Calculated properties

orthorhombic ordered Ge0.875Si0.125 in #38, Sb substitutional on Si, 1 in 4 by PBEsol → lattice constant a 4.085 Å, b-axis lattice constant 8.026 Å, c lattice constant 11.29 Å, avg. dopant–NN distance (4 neighbors) 2.651 Å, relative change in volume per atom 2.509 %
β-Ge3N4, O substitutional on N (site 1 of 2), 1 in 16 by PBEsol → lattice constant a 8.085 Å, c lattice constant 3.107 Å, avg. dopant–NN distance (3 neighbors) 1.917 Å, relative change in volume per atom 1.737 %
Cu2CdSiSe4 in I-4 by PBEsol → lattice constant a 5.612 Å, c lattice constant 11.22 Å
hexagonal Ta2NbP3 in #189 by r2SCAN → lattice constant a 5.755 Å, c lattice constant 3.318 Å, ρ 9.557 g cm⁻³, average nearest-neighbor distance 2.535 Å, minimum nearest-neighbour distance 2.534 Å
Fe2Mn in P-3m1 by PBEsol (remark: not the ground state) → lattice constant a 2.424 Å, c lattice constant 5.961 Å, ρ 9.120 g cm⁻³, average nearest-neighbor distance 2.423 Å, minimum nearest-neighbour distance 2.423 Å
tetragonal Hf2Au in #139, vanadium substitutional on Hf, under -0.75% of biaxial strain in the (001) plane, 1 in 18 by PBEsol → lattice constant a 3.185 Å, c lattice constant 11.55 Å, avg. dopant–NN distance (12 neighbors) 3.007 Å, relative change in volume per atom -1.035 %
trigonal ZrSSe in #156, Bi substitutional on Se, 1 in 9 by PBE+D3(BJ) → lattice constant a 3.669 Å, c lattice constant 5.976 Å, avg. dopant–NN distance (3 neighbors) 3.074 Å, relative change in volume per atom 0.541 %
orthorhombic ordered PdSi0.5Ge0.5 in #26, Bi substitutional on Ge, 25% Bi by r2SCAN → lattice constant a 3.584 Å, b-axis lattice constant 6.331 Å, c lattice constant 5.761 Å, avg. dopant–NN distance (8 neighbors) 2.822 Å, relative change in volume per atom 5.573 %
trigonal GaAl5N6 in #156, Si substitutional on N (site 5 of 6), 1 in 24 by PBEsol → lattice constant a 3.132 Å, c lattice constant 15.51 Å, avg. dopant–NN distance (4 neighbors) 2.208 Å, relative change in volume per atom 3.278 %
tetragonal ordered NaAgSe0.25S0.25Te0.5 in #107 by PBEsol → lattice constant a 6.103 Å, c lattice constant 14.53 Å
trigonal ordered In0.25Ga0.75Te0.375Se0.625 in #156 by PBE+D3(BJ) → lattice constant a 3.958 Å, c lattice constant 32.71 Å
β-Si3N4 in P63/m, Sb substituting for Si, 1 in 12 by PBE → lattice constant a 7.763 Å, c lattice constant 2.986 Å, avg. dopant–NN distance (4 neighbors) 2.051 Å, relative change in volume per atom 4.598 %
rock-salt NaCl in #225 by PBEsol → lattice constant a 5.610 Å [experiment: a = 5.64 Å (halite)]
monoclinic ordered Hf0.25Zr0.5Ti0.25N in #10, S substitutional on N (next to 2 Hf, 1 Ti and 3 Zr), 6.25% S by r2SCAN → lattice constant a 5.539 Å, b-axis lattice constant 3.218 Å, c lattice constant 5.568 Å, avg. dopant–NN distance (6 neighbors) 2.438 Å, relative change in volume per atom 3.253 %
trigonal ordered Mg0.5Zn0.5O in #156, Li substitutional on Mg, 1 in 9 by PBE → lattice constant a 3.287 Å, c lattice constant 5.216 Å, avg. dopant–NN distance (4 neighbors) 2.016 Å, relative change in volume per atom -0.647 %
trigonal TlGaSSe in #156, Sb substitutional on Se (next to 3 Ga), 1 in 8 by PBE+D3(BJ) → lattice constant a 3.918 Å, c lattice constant 15.66 Å, avg. dopant–NN distance (3 neighbors) 2.610 Å, relative change in volume per atom 0.385 %
GeSi3O8 in Cmmm, Ga substituting for Si (site 2 of 2), 1 in 6 by PBE → lattice constant a 6.088 Å, b-axis lattice constant 6.192 Å, c lattice constant 5.549 Å, avg. dopant–NN distance (6 neighbors) 1.940 Å, relative change in volume per atom 3.868 %
rhombohedral C in #148 by PBEsol → lattice constant a 6.318 Å, c lattice constant 3.846 Å, ρ 3.600 g cm⁻³, average nearest-neighbor distance 1.494 Å, d_min (non-H atoms only) 1.478 Å [experiment: C (graphite, P63/mmc): density 2.26 g/cm³ (298 K)]
trigonal ordered MoS0.5Se1.5 in #156, Nb substitutional on Mo (next to 6 Se), 25% Nb by r²SCAN+D3(BJ) → lattice constant a 3.307 Å, c lattice constant 12.76 Å, avg. dopant–NN distance (6 neighbors) 2.568 Å, relative change in volume per atom 1.935 %
monoclinic ordered In0.4Ga0.6P0.2As0.8 in #8, Sn substitutional on Ga (site 2 of 3), 1 in 9 by r2SCAN → lattice constant a 7.203 Å, b-axis lattice constant 4.154 Å, c lattice constant 16.95 Å, avg. dopant–NN distance (4 neighbors) 2.663 Å, relative change in volume per atom 2.590 %
B2 AlRu in Pm-3m by PBE → lattice constant a 3.004 Å [experiment: a = 2.992 Å (quoted from Fleischer et al.)]
NiSi2 in Fm-3m by PBEsol → lattice constant a 5.391 Å [experiment: a = 5.406 Å (cubic)]
tetragonal ordered ZrGe0.5Si0.5O4 in #82, vanadium substitutional on Zr (site 2 of 2), 1 in 4 by LDA → lattice constant a 4.723 Å, c lattice constant 10.27 Å, avg. dopant–NN distance (8 neighbors) 2.089 Å, relative change in volume per atom -3.216 %
tetragonal HfTi2N3 in #139, Zr substitutional on Ti, 25% Zr by PBEsol → lattice constant a 3.103 Å, c lattice constant 13.15 Å, avg. dopant–NN distance (6 neighbors) 2.208 Å, relative change in volume per atom 4.182 %
sulvanite Cu3VS4 in P-43m, Mo substituting for V, 1 in 4 by PBE → lattice constant a 5.452 Å, avg. dopant–NN distance (4 neighbors) 2.280 Å, relative change in volume per atom 0.956 %
cubic Ag2Cu3Se4 in #215, Ca substitutional on Ag (site 1 of 2), 1 in 8 by PBEsol → lattice constant a 5.773 Å, avg. dopant–NN distance (4 neighbors) 2.572 Å, relative change in volume per atom 1.766 %
orthorhombic Li2S in #71, P substitutional on S, under +3.6% of biaxial strain in the (110) plane, 1 in 8 by PBE → lattice constant a 3.995 Å, b-axis lattice constant 4.177 Å, c lattice constant 5.907 Å, avg. dopant–NN distance (8 neighbors) 2.559 Å, relative change in volume per atom -0.047 %
cubic SrZrO3 in #221, N substitutional on O, 4.17% N by PBE → lattice constant a 4.179 Å, avg. dopant–NN distance (2 neighbors) 2.082 Å, relative change in volume per atom 0.502 %
monoclinic Cd6SSe5 in #8, Cl substitutional on Se (site 2 of 5), 10% Cl by r2SCAN → lattice constant a 22.50 Å, b-axis lattice constant 4.334 Å, c lattice constant 7.084 Å, avg. dopant–NN distance (4 neighbors) 2.797 Å, relative change in volume per atom 1.602 %
Td-WTe2 by PBE+D3(BJ) → lattice constant a 3.489 Å, b-axis lattice constant 6.268 Å, c lattice constant 13.56 Å [experiment: a = 3.496, b = 6.282, c = 14.073 Å (orthorhombic Td, earlier experimental lattice parameter, on the paper's own axes)]
tetragonal Ta2Co in #140, under -1% of biaxial strain in the (001) plane by PBE → lattice constant a 6.065 Å, c lattice constant 5.015 Å [experiment: unstrained Ta2Co (I4/mcm): a = 6.116, c = 4.969 Å (diffraction)]
Bi2InSbTe6, sheet by PBEsol → lattice constant a 4.286 Å, b-axis lattice constant 7.428 Å, separation of the outermost nuclei along the surface normal 7.367 Å